DFT results

* Cs4BrCl3 [Im-3m]: HSE06@PBE computed band gap 6.31 eV
* K₂SeS₂ [Cmc2₁, No. 36]: HSE06+D3(BJ) computed band gap 1.87 eV
* In2GaAsSb2 [Imm2]: HSE06 (remark: doubtful: the step to a band edge, which was taken from another method's bands, may not hold here) computed band gap 0.00 eV
* BAl₂P₂As [Imm2, No. 44], (100) slab, 9.2-Å-thick slab: PBEsol computed band gap 0.82 eV
* beta-Ga2O3 [C2/m], (100) surface, 17.9 Å film: HSE06@PBE computed band gap 3.98 eV [measured: bulk Ga2O3 (β, C2/m): optical gap 4.7 eV (single crystal, (100) face, UV transmission)]
* GaAlAsBi [R3m, No. 160], (112̄0) slab, 6.3-Å-thick slab: PBE+D4 computed band gap 0.00 eV
* 3R-CaSi2 [R-3m], (10-11) surface, 16.1 Å film: LDA computed band gap 0.00 eV [measured: bulk CaSi2 (3-layer polytype, R-3m): band gap 0 eV (metallic, no gap)]
* In3GaP4 [P-43m]: PBEsol computed band gap 0.77 eV [measured: In0.75Ga0.25P (P63mc): band gap 1.6 eV (nanostructure, 10 K, photoluminescence assigned to band-to-band emission)]
* orthorhombic SnS [Pnma, No. 62]: optB88-vdW computed band gap 1.02 eV [measured: band gap 1.08 eV (orthorhombic, single crystal, 300 K, indirect, optical absorption)]
* MgSnZn₄O₆ [Cm, No. 8]: PBE+D3(BJ) computed band gap 0.62 eV
* GeSi3 [Cmcm], (110) surface, 19.0 Å film, hydrogen-capped: HSE06@PBE computed band gap 1.31 eV
* GeSiO₄ [I4₁md, No. 109], (110) slab, 4.4-Å-thick slab: HSE06@PBE computed band gap 4.82 eV